First-principles data

- Na4TiO4 in P-1: r2SCAN ε∞ 2.69, ionic dielectric constant 3.58, refractive index 1.64, birefringence magnitude 0.023, sub-bandgap reflectance 0.059, electronic polarizability αe 10.8 Å³ per formula unit
- PdSe2O5 in C2/c: HSE06 ε∞ 3.89, refractive index 1.97, birefringence magnitude 0.100, sub-bandgap reflectance 0.107, electronic polarizability αe 13.4 Å³ per formula unit
- Ag3AsO4 in R3c: r2SCAN ε∞ 4.90, ionic dielectric constant 11.9, refractive index 2.21, birefringence magnitude 0.023, sub-bandgap reflectance 0.143, electronic polarizability αe 15.6 Å³ per formula unit
- BiScSe3 in P21/m: r2SCAN and r2SCAN+rVV10 ε∞ 10.1, ionic dielectric constant 20.8, refractive index 3.19, birefringence magnitude 0.508, sub-bandgap reflectance 0.273, electronic polarizability αe 24.6 Å³ per formula unit
- Ba3InS4Cl in I4/mcm: HSE06 ε∞ 4.59, refractive index 2.14, birefringence magnitude 0.059, sub-bandgap reflectance 0.132, electronic polarizability αe 32.6 Å³ per formula unit
- BaPr2ZnO5 in I4/mcm: r2SCAN ε∞ 4.46, ionic dielectric constant 20.3, refractive index 2.11, birefringence magnitude 0.026, sub-bandgap reflectance 0.128, electronic polarizability αe 17.3 Å³ per formula unit
- K2U3O8(TeO3)2 in P-1: HSE06 ε∞ 3.41, refractive index 1.85, birefringence magnitude 0.250, sub-bandgap reflectance 0.088, electronic polarizability αe 38.1 Å³ per formula unit
- CsCl-type TlI: r2SCAN and r2SCAN+rVV10 ε∞ 6.47, ionic dielectric constant 34.2, refractive index 2.54, birefringence magnitude 0.000, sub-bandgap reflectance 0.190, electronic polarizability αe 11.3 Å³ per formula unit; vs lab value: refractive index 2.78 (cubic, at 589 nm); TlI (Cmcm): electronic permittivity 7.7 (square of refractive index, labelled sodium D line)
- K2PaF7 in C2/c: HSE06 ε∞ 2.27, refractive index 1.51, birefringence magnitude 0.021, sub-bandgap reflectance 0.041, electronic polarizability αe 10.8 Å³ per formula unit
- β-Bi2O3: r2SCAN ε∞ 5.71, ionic dielectric constant 28.4, refractive index 2.39, birefringence magnitude 0.027, sub-bandgap reflectance 0.168, electronic polarizability αe 12.7 Å³ per formula unit; vs lab value: Bi2O3 (α (bismite), P21/c): refractive index 2.42 (at 589 nm)
- YAgHfS4 in Imma: r2SCAN ε∞ 6.88, ionic dielectric constant 11.4, refractive index 2.62, birefringence magnitude 0.085, sub-bandgap reflectance 0.201, electronic polarizability αe 25.9 Å³ per formula unit
- CaMn2F10 in C2: HSE06 ε∞ 2.31, refractive index 1.52, birefringence magnitude 0.015, sub-bandgap reflectance 0.043, electronic polarizability αe 13.6 Å³ per formula unit
- Cs2HgF4 in I4/mmm: HSE06 ε∞ 2.42, refractive index 1.56, birefringence magnitude 0.006, sub-bandgap reflectance 0.047, electronic polarizability αe 12.0 Å³ per formula unit
- TlSbF6 in R-3m: r2SCAN (remark: has imaginary modes) ε∞ 2.37, refractive index 1.54, birefringence magnitude 0.022, sub-bandgap reflectance 0.045, electronic polarizability αe 10.0 Å³ per formula unit, maximum polar-mode LO frequency ωLO 672 cm^-1
- SrGa2Te4 in I422: HSE06 ε∞ 8.01, refractive index 2.83, birefringence magnitude 0.445, sub-bandgap reflectance 0.228, electronic polarizability αe 38.1 Å³ per formula unit
- PbTiO3 in P21/m: r2SCAN ε∞ 5.02, ionic dielectric constant 20.7, refractive index 2.24, birefringence magnitude 0.126, sub-bandgap reflectance 0.146, electronic polarizability αe 10.4 Å³ per formula unit; vs lab value: PbTiO3 (P4mm): electronic permittivity 7 (300 K), refractive index 2.668 (ceramic, at 633 nm, 300 K, ellipsometry)
- CaPtIrO6 in P-31c: r2SCAN and HSE06 ε∞ 7.76, ionic dielectric constant 6.67, refractive index 2.78, birefringence magnitude 1.020, sub-bandgap reflectance 0.222, electronic polarizability αe 19.2 Å³ per formula unit
- Na6MnO4 in P63mc: HSE06 ε∞ 2.94, refractive index 1.72, birefringence magnitude 0.022, sub-bandgap reflectance 0.069, electronic polarizability αe 13.9 Å³ per formula unit
- CsPdCl3 in Ibam: r2SCAN and r2SCAN+rVV10 ε∞ 3.39, ionic dielectric constant 2.07, refractive index 1.84, birefringence magnitude 0.444, sub-bandgap reflectance 0.088, electronic polarizability αe 15.8 Å³ per formula unit
- K2Te2O5 in P21/c: HSE06 ε∞ 3.25, refractive index 1.80, birefringence magnitude 0.152, sub-bandgap reflectance 0.082, electronic polarizability αe 16.5 Å³ per formula unit
- HfZr3O8 in P-1: HSE06 ε∞ 4.47, refractive index 2.11, birefringence magnitude 0.083, sub-bandgap reflectance 0.128, electronic polarizability αe 18.0 Å³ per formula unit
- Ba2Mg3H10 in C2/m: HSE06 ε∞ 4.06, refractive index 2.02, birefringence magnitude 0.025, sub-bandgap reflectance 0.113, electronic polarizability αe 22.9 Å³ per formula unit
- Ba2MnAs2 in Ibam: r2SCAN+rVV10 and PBEsol+U ε∞ 10.2, ionic dielectric constant 9.01, refractive index 3.19, birefringence magnitude 0.398, sub-bandgap reflectance 0.274, electronic polarizability αe 27.4 Å³ per formula unit
- YAg2O4 in C2/c: HSE06 ε∞ 7.16, refractive index 2.68, birefringence magnitude 0.319, sub-bandgap reflectance 0.208, electronic polarizability αe 14.1 Å³ per formula unit
- monoclinic CeNbO4: HSE06 ε∞ 4.33, refractive index 2.08, birefringence magnitude 0.111, sub-bandgap reflectance 0.123, electronic polarizability αe 10.3 Å³ per formula unit; vs lab value: electronic permittivity 4.38 (polycrystal, oscillator fit to infrared reflectivity)
- TiMnCoSi in F-43m: HSE06 ε∞ 20.4, refractive index 4.51, birefringence magnitude 0.000, sub-bandgap reflectance 0.406, electronic polarizability αe 9.46 Å³ per formula unit
- stannite Cu2CoSnS4: r2SCAN and PBEsol+U ε∞ 12.8, ionic dielectric constant 1.83, refractive index 3.58, birefringence magnitude 0.119, sub-bandgap reflectance 0.317, electronic polarizability αe 29.5 Å³ per formula unit
- MgCdSe2 in R3m: HSE06 ε∞ 5.05, refractive index 2.25, birefringence magnitude 0.010, sub-bandgap reflectance 0.148, electronic polarizability αe 14.9 Å³ per formula unit
- DyGaO3 in Pnma: HSE06 ε∞ 4.03, refractive index 2.01, birefringence magnitude 0.029, sub-bandgap reflectance 0.112, electronic polarizability αe 6.56 Å³ per formula unit
- BaIn2Te2Se2 in Cccm: r2SCAN and r2SCAN+rVV10 ε∞ 6.57, ionic dielectric constant 4.05, refractive index 2.56, birefringence magnitude 0.493, sub-bandgap reflectance 0.192, electronic polarizability αe 37.7 Å³ per formula unit
- Ag3In2GaSe6 in C2: r2SCAN and r2SCAN+rVV10 ε∞ 8.15, ionic dielectric constant 2.88, refractive index 2.85, birefringence magnitude 0.020, sub-bandgap reflectance 0.231, electronic polarizability αe 53.5 Å³ per formula unit
- In2ZrF11 in Ibam: HSE06 ε∞ 2.57, refractive index 1.60, birefringence magnitude 0.301, sub-bandgap reflectance 0.054, electronic polarizability αe 16.2 Å³ per formula unit